First-principles data

When AgI (P63mc) is measured, the band gap is 2.8 eV.
Task: estimate the DFT-HSE06 result for silver iodide (AgI) (P6_3/mmc, hexagonal).
Answer: theoretical band gap 1.98 eV

Task: estimate the DFT-HSE06 result for AsBeInTe (Pmn2_1, orthorhombic).
Answer: theoretical band gap 1.96 eV

Task: estimate the DFT-r2SCAN result for AsZr2 (I4/mcm, tetragonal).
Answer: theoretical band gap 0.00 eV

Q: What does DFT-HSE06 give for Hg3SeTe2 (C2, monoclinic)?
A: The theoretical band gap is 1.05 eV.

Task: estimate the TASK result for LiBS2 (Fmmm).
Answer: theoretical band gap 3.15 eV

Q: What does DFT-r2SCAN give for CsHoF4 (C2/m) (remark: 4f levels left out)?
A: The theoretical band gap is 6.86 eV.

Task: estimate the r2SCAN+rVV10 result for cubic elpasolite F6LuNaRb2.
Answer: theoretical band gap 6.47 eV

Q: What does DFT-HSE06 give for Ba2LaNbO6 (P2_1/c, monoclinic)?
A: The theoretical band gap is 4.59 eV.

Q: What does HSE06 with spin-orbit coupling give for As2HgO6 (P-31m, trigonal)?
A: The theoretical band gap is 2.65 eV.

Task: estimate the r2SCAN+rVV10 result for InLu3Se6 (P2_1/m, monoclinic).
Answer: theoretical band gap 1.18 eV

Task: estimate the DFT-PBE result for Cu3LiSe4Zr (P-43m, cubic).
Answer: theoretical band gap 1.45 eV

Task: estimate the DFT-HSE06 result for Au3Er3Sb4 (I-43d, cubic) (remark: 4f levels left out).
Answer: theoretical band gap 0.97 eV